| Formula | Space group | System | Functional | Remark | Result | expt. |
|---|---|---|---|---|---|---|
| hexagonal HfB2 | - | +3% uniaxial strain along [11-20] | DFT-HSE06 | - | mean density of states in a window of roughly ±0.2 eV centred on E_F 0.091 states/eV per atom; strain-induced change in total energy 15.82 meV per atom; uniaxial stress σ (positive in tension) 16.81 GPa | - |
| Rh4AgLi | Pmmm | - | HISS+SOC | - | average volume per atom 13.9 A^3/atom | - |
| C3 Ge1 Si4 | P-43m | -1.5% biaxial strain in the (001) plane | DFT-PBEsol | - | room-temperature resistivity 39.7 μΩ cm | - |
| BaYF5 | P4/mmm | - | SevenNet-l3i5 (machine-learned potential) | - | average volume per atom 14.8 A^3/atom | - |
| Si1 Ti1 Y1 | P4/nmm | - | r²SCAN+rVV10 | - | ΔE_f -0.74 eV/atom | - |
| Cl6 Ga1 In2 Na1 | R-3 | - | DFT-PBEsol | without LO-TO splitting | highest optical phonon frequency at Γ 286 cm^-1 | - |
| Co1 Cu2 Ni3 Sn2 | Fmmm | - | DFT-PBEsol | - | aggregate compressional wave velocity V_P 5.335 km/s; aggregate shear-wave velocity V_S 2.785 km/s; Debye temperature derived from elastic moduli 397.3 K | - |
| Au1 Mg3 Si2 Y3 | P-62m | - | DFT-PBEsol | - | mean density of states in a window of roughly ±0.2 eV centred on E_F 0.281 states/eV per atom; VRH shear modulus G 54.16 GPa; Hill-averaged Young's modulus 132.2 GPa; single-crystal elastic constant C11 141.1 GPa; single-crystal elastic constant C12 31.40 GPa; single-crystal elastic constant C13 61.31 GPa | - |
| Ir1 Rh1 | R-3m | - | DFT-PBEsol | - | room-temperature resistivity 5.2 μΩ cm | - |
| Al3 Ca1 Ge2 La2 Pt1 | Amm2 | - | PET-OMat-S (machine-learned potential) | without LO-TO splitting | highest optical phonon frequency at Γ 298 cm^-1 | - |
| HfRuIrSi2 | I-4m2 | - | DFT-PBEsol | - | theoretical density 11.56 g/cm³; mean nearest-neighbor separation 2.465 Å; unit-cell edge length a 3.995 Å; c lattice constant 9.506 Å; avg. NN distance at the Ir site (4 neighbors) 2.346 Å | - |
| Hf2 Pt3 Rh1 | P4mm | - | DFT (LDA) | doubtful: it includes the strain energy of another functional's geometry | ΔE_f -0.88 eV/atom | - |
| Al2 Mg1 Zn2 | I4/mmm | - | DFT (LDA) | - | average volume per atom 17.0 A^3/atom | - |
| Ca1 Li1 Lu1 S3 | C2/m | - | DFT-PBEsol | - | average volume per atom 19.8 A^3/atom | - |
| Mo2 N4 Ta1 W1 | Amm2 | - | rMS-RPBEl | - | computed bandgap energy 0.00 eV | - |
| S1 Zn1 | P63mc | - | DFT-PBEsol | without LO-TO splitting | highest optical phonon frequency at Γ 339 cm^-1 | S1 Zn1 (F-43m): highest zone-centre phonon 276.9 cm⁻¹ (inelastic neutron scattering at room temperature) |